Calculated properties

According to DFT-LDA, Mg₂GeSiN₄ in No. 4 has a lattice parameter a of 5.355 Å, a cell length b of 5.037 Å and a lattice constant c of 6.498 Å. According to r2SCAN meta-GGA, antifluorite dilithium selenide in No. 225 has a lattice parameter a of 5.970 Å. Experimentally, Li2Se (Fm-3m) has a = 6.017 Å (295 K). According to DFT (PBE), Ga₃In₄PAs₆ in No. 160 has a lattice parameter a of 4.222 Å and a lattice constant c of 72.54 Å. At the DFT (PBEsol) level, hexagonal molybdenum monophosphide shows a lattice parameter a of 3.210 Å, a lattice constant c of 3.173 Å, a calculated density of 7.441 g cm⁻³, an average nearest-neighbor distance of 2.440 Å and a shortest nearest-neighbor distance of 2.440 Å. Experimentally, MoP (P-6m2) has a = 3.23 Å (hP2) and a density of 7.5 g/cm³.